DFT results

compound	space group	system	functional	remark	result	observed
rhombohedral CaZrPd4Bi2	R-3m, rhombohedral	at a pressure of 2 GPa	DFT-PBEsol	-	cell parameter a 4.745 Å; c-axis lattice parameter 23.71 Å; crystal density 10.51 g/cm³; average nearest-neighbor distance 2.781 Å	-
tetragonal Mg3Na2P2S	P4/mmm, tetragonal	-	DFT-PBEsol	-	cell parameter a 3.847 Å; c-axis lattice parameter 10.14 Å; crystal density 2.356 g/cm³; average nearest-neighbor distance 2.613 Å; minimum distance from Na to its nearest neighbors 2.720 Å; longest Na bond length in the first coordination shell 3.283 Å	-
orthorhombic Hf3Zr4Sn	Pmm2, orthorhombic	+1.5% [001] uniaxial strain	DFT-PBE	-	cell parameter a 3.212 Å; lattice parameter b 10.17 Å; c-axis lattice parameter 5.620 Å; crystal density 9.217 g/cm³; average nearest-neighbor distance 3.132 Å; minimum distance from Hf to its nearest neighbors 3.114 Å	-
α-disodium disulfide	-	-	DFT-PBE	-	cell parameter a 7.672 Å; c-axis lattice parameter 5.383 Å; crystal density 1.999 g/cm³; average nearest-neighbor distance 2.527 Å; minimum distance from Na to its nearest neighbors 2.860 Å; longest Na bond length in the first coordination shell 2.953 Å	a = 7.629, c = 5.394 Å (α, Na2O2 type, X-ray diffraction), density = 2.01 g/cm³ (α, Na2O2 type)
lanthanum zirconium oxide pyrochlore	-	+0.5% [111] uniaxial strain	DFT-PBEsol	-	cell parameter a 10.75 Å; crystal density 6.125 g/cm³; average nearest-neighbor distance 2.159 Å; minimum distance from La to its nearest neighbors 2.325 Å; longest La bond length in the first coordination shell 2.623 Å; average transverse strain -0.136 %	unstrained La2Zr2O7 (Fd-3m): density = 6.05 g/cm³; unstrained La2Zr2O7 (pyrochlore, Fd-3m): a = 10.805 Å
rhombohedral Sc2AlGaO6	R3, rhombohedral	-	DFT-PBEsol	-	cell parameter a 5.123 Å; c-axis lattice parameter 13.47 Å; crystal density 4.600 g/cm³; average nearest-neighbor distance 1.938 Å	-
monoclinic NaLi2F3	P2/m, monoclinic	under biaxial strain of -1% in the (010) plane	DFT-PBEsol	-	cell parameter a 5.165 Å; lattice parameter b 3.020 Å; c-axis lattice parameter 7.306 Å; crystal density 2.735 g/cm³; average nearest-neighbor distance 2.072 Å; minimum distance from Na to its nearest neighbors 2.144 Å	-
orthorhombic WMo3Te8	Imm2, orthorhombic	+3.6% [001] uniaxial strain	rev-vdW-DF2	-	cell parameter a 3.511 Å; lattice parameter b 27.93 Å; c-axis lattice parameter 6.343 Å; crystal density 7.971 g/cm³; average nearest-neighbor distance 2.734 Å; minimum distance from W to its nearest neighbors 2.737 Å	-
trigonal neodymium sesquioxide	P-3m1, trigonal	-	DFT-PBEsol	-	cell parameter a 3.753 Å; c-axis lattice parameter 5.920 Å; crystal density 7.737 g/cm³; average nearest-neighbor distance 2.331 Å	a = 3.82, c = 5.98 Å (powder X-ray diffraction), density = 7.28 g/cm³ (hexagonal, theoretical density)
monoclinic NbTi3Si3Ge	Pm, monoclinic	-	DFT-PBEsol	-	cell parameter a 4.407 Å; lattice parameter b 3.580 Å; c-axis lattice parameter 7.533 Å; crystal density 5.498 g/cm³; average nearest-neighbor distance 2.577 Å; β (conventional cell) 91.79 deg	-
monoclinic SnGe3O8	C2/m, monoclinic	under biaxial strain of -0.5% in the (001) plane	DFT-PBE	-	cell parameter a 9.055 Å; lattice parameter b 5.973 Å; c-axis lattice parameter 4.610 Å; crystal density 6.188 g/cm³; average nearest-neighbor distance 1.919 Å; minimum distance from O to its nearest neighbors 1.892 Å	-
niobium indium carbide MAX phase	-	-	DFT-PBE	-	cell parameter a 3.190 Å; c-axis lattice parameter 14.49 Å; crystal density 8.133 g/cm³; average nearest-neighbor distance 2.406 Å	a = 3.17, c = 14.37 Å, density = 8.3 g/cm³
cubic K3CuO2	Pn-3m, cubic	at a pressure of 4 GPa	DFT (r2SCAN)	-	cell parameter a 5.933 Å; crystal density 3.385 g/cm³; average nearest-neighbor distance 2.569 Å; average of the 4 shortest interatomic distances from the Cu site 2.569 Å	-
orthorhombic YScIn2N4	Pmm2, orthorhombic	+0.8% [100] uniaxial strain	DFT-PBE	-	cell parameter a 3.377 Å; lattice parameter b 4.729 Å; c-axis lattice parameter 6.573 Å; crystal density 6.635 g/cm³; average nearest-neighbor distance 2.323 Å; minimum distance from Sc to its nearest neighbors 2.271 Å	-
La2NiTi3O10	I-4m2	-1.5% biaxial strain in the (110) plane	DFT-PBEsol	-	cell parameter a 3.779 Å; c-axis lattice parameter 25.41 Å; crystal density 5.859 g/cm³; average nearest-neighbor distance 1.965 Å; minimum distance from O to its nearest neighbors 1.813 Å; longest O bond length in the first coordination shell 1.944 Å	-
orthorhombic Sr2HfZrO6	Pmm2, orthorhombic	at a pressure of 3 GPa	DFT-PBEsol	-	cell parameter a 4.082 Å; lattice parameter b 8.171 Å; c-axis lattice parameter 4.114 Å; crystal density 6.545 g/cm³; average nearest-neighbor distance 2.159 Å; minimum distance from O to its nearest neighbors 2.004 Å	-
cubic magnesium chromite	Fd-3m, cubic	-	DFT-PBE	not the ground state	cell parameter a 8.425 Å; crystal density 4.271 g/cm³; average nearest-neighbor distance 2.001 Å	a = 8.333 Å (picrochromite, spinel, 299 K, X-ray diffraction), density = 4.415 g/cm³ (magnesiochromite, X-ray density)
tetragonal WMoO6	P4mm, tetragonal	-	DFT-PBE	-	cell parameter a 5.313 Å; crystal density 5.382 g/cm³; average nearest-neighbor distance 1.815 Å; minimum distance from O to its nearest neighbors 1.709 Å; longest O bond length in the first coordination shell 1.908 Å	-
monoclinic hexaindium heptasulfide	P2_1/m, monoclinic	-	DFT-PBEsol	-	cell parameter a 9.059 Å; lattice parameter b 3.878 Å; c-axis lattice parameter 17.06 Å; crystal density 5.170 g/cm³; average nearest-neighbor distance 2.599 Å; β (conventional cell) 101.7 deg	a = 9.088 Å (on the paper's own axes)
Y2ScInN4	R3m	+2.4% biaxial strain in the (11-20) plane	DFT-PBEsol	-	cell parameter a 3.402 Å; c-axis lattice parameter 33.01 Å; crystal density 6.041 g/cm³; average nearest-neighbor distance 2.347 Å; minimum distance from N to its nearest neighbors 2.283 Å; longest N bond length in the first coordination shell 2.469 Å	-
aluminium nitride	-	-	DFT-PBEsol	-	cell parameter a 3.114 Å; c-axis lattice parameter 4.984 Å; crystal density 3.253 g/cm³; average nearest-neighbor distance 1.891 Å	a = 3.111 Å (wurtzite), density = 3.26 g/cm³ (wurtzite, 300 K)
orthorhombic ZrHf2TiS8	C222, orthorhombic	+3% [001] uniaxial strain	DFT-PBE	-	cell parameter a 6.958 Å; lattice parameter b 11.03 Å; c-axis lattice parameter 7.296 Å; crystal density 4.463 g/cm³; average nearest-neighbor distance 2.483 Å; minimum distance from Hf to its nearest neighbors 2.519 Å	-
tetragonal HfNbO4	P-4m2, tetragonal	at a pressure of 20 GPa	DFT-PBEsol	-	cell parameter a 3.465 Å; c-axis lattice parameter 4.857 Å; crystal density 9.553 g/cm³; average nearest-neighbor distance 2.060 Å; minimum distance from Hf to its nearest neighbors 2.069 Å; longest Hf bond length in the first coordination shell 2.185 Å	-
orthorhombic MnCoNi2	Pmmm, orthorhombic	-1.5% [001] uniaxial strain	DFT-PBE	-	cell parameter a 2.506 Å; lattice parameter b 3.586 Å; c-axis lattice parameter 4.962 Å; crystal density 8.613 g/cm³; average nearest-neighbor distance 2.453 Å; minimum distance from Co to its nearest neighbors 2.481 Å	-
cubic boron nitride	-	-	DFT-PBE	-	cell parameter a 3.623 Å; crystal density 3.467 g/cm³; average nearest-neighbor distance 1.569 Å	a = 3.615 Å (cubic (fcc)), density = 3480 kg/m³ (cubic (β))
tetragonal ScCo4Al8	I4/mmm, tetragonal	under biaxial strain of -1.6% in the (110) plane	DFT-PBEsol	-	cell parameter a 8.341 Å; c-axis lattice parameter 4.948 Å; crystal density 4.793 g/cm³; average nearest-neighbor distance 2.483 Å; minimum distance from Sc to its nearest neighbors 2.795 Å; longest Sc bond length in the first coordination shell 3.232 Å	-
orthorhombic InBN2	Pmmn, orthorhombic	-	DFT-PBE	-	cell parameter a 2.873 Å; lattice parameter b 5.983 Å; c-axis lattice parameter 5.595 Å; crystal density 5.306 g/cm³; average nearest-neighbor distance 1.618 Å	-
Ta2NbPS10	Pmm2	at 0.5 GPa	DFT-PBEsol	doubtful: the cell's symmetry or starting geometry may have kept it from a lower structure	cell parameter a 4.516 Å; lattice parameter b 8.578 Å; c-axis lattice parameter 7.700 Å; crystal density 4.489 g/cm³; average nearest-neighbor distance 2.280 Å; minimum distance from Ta to its nearest neighbors 2.238 Å	-
rhombohedral ScCoNi2	R-3m, rhombohedral	-	DFT-PBE	-	cell parameter a 5.263 Å; c-axis lattice parameter 19.28 Å	-
trigonal BaAgFeF6	P-31c, trigonal	-	PBE+U	-	cell parameter a 5.920 Å; c-axis lattice parameter 10.59 Å	-
rhombohedral Cs4MgAs2Cl12	R-3m, rhombohedral	-	DFT-PBEsol	-	cell parameter a 7.301 Å; c-axis lattice parameter 35.53 Å; crystal density 3.436 g/cm³; average nearest-neighbor distance 2.649 Å; minimum distance from As to its nearest neighbors 2.324 Å; longest As bond length in the first coordination shell 2.324 Å	-
trigonal W3MoSe6Te2	P3m1, trigonal	under biaxial strain of +0.75% in the (0001) plane	PBE+D3(BJ)	-	cell parameter a 3.358 Å; c-axis lattice parameter 25.97 Å; crystal density 9.012 g/cm³; average nearest-neighbor distance 2.574 Å; minimum distance from W to its nearest neighbors 2.543 Å; longest W bond length in the first coordination shell 2.712 Å	-